compound	symmetry	case	measured	theory	remark	volume [Å³/atom]
CaV2Si2O8	P-3c1	-	-	PBE+U	-	14.3
InCu<sub>2</sub>Ag	F-43m	pressure: 6 GPa	-	MACE-MPA-0 (machine-learned potential)	-	15.2
Zn<sub>5</sub>C<sub>2</sub>Te	P-62m	-	-	BLYP+D3	-	16.9
Mo<sub>2</sub>N (dimolybdenum nitride)	R-3m	-	Mo2N (I41/amd): volume 11.76 Å³/atom (diffraction)	PET-OMat-S (machine-learned potential)	-	12.1
V<sub>3</sub>Se<sub>4</sub>	C2/m	ferromagnetic	V3Se4 (C2/m): volume 18.24 Å³/atom (diffraction)	GGA-PBEsol	-	17.1
GaIn<sub>2</sub>BaNaP<sub>4</sub>	P-42m	-4.5% axial strain in the [001] direction	-	PET-MAD-S 1.6 (machine-learned potential)	-	27.3
AgHoS<sub>2</sub>	I4<sub>1</sub>/amd	-	AgHoS2 (P21): volume 21.78 Å³/atom (diffraction)	GGA-PBEsol	-	20.5
Cd<sub>3</sub>HgS<sub>2</sub>Se<sub>2</sub>	P3m1	-	-	GGA-PBEsol	-	26.7
marcasite-type FeP2	Pnnm	-	-	r²SCAN	-	12.6
α-cesium lead bromide	-	-	volume 40.45 Å³/atom (diffraction)	GGA-PBEsol	-	40.6
PtWZr<sub>2</sub>Si<sub>4</sub>	Pm	-	-	PET-OMat-S (machine-learned potential)	-	16.6
SrMn3V4O12	Im-3	-	-	GGA-PBE	-	10.4
Nd$_{2}$NiO$_{4}$	No. 139	-	volume 12.96 Å³/atom (diffraction)	rigid-ion Morse (force field)	not the ground state	13.5
Mn2CuAuIn8	P422	-	-	PET-OMat-S (machine-learned potential)	-	20.7
VTa<sub>2</sub>C<sub>3</sub>	Immm	under biaxial strain of +1.5% in the (100) plane	-	LDA	-	10.3
TaTi<sub>2</sub>HfO<sub>8</sub>	Imm2	-	-	r²SCAN	-	11.4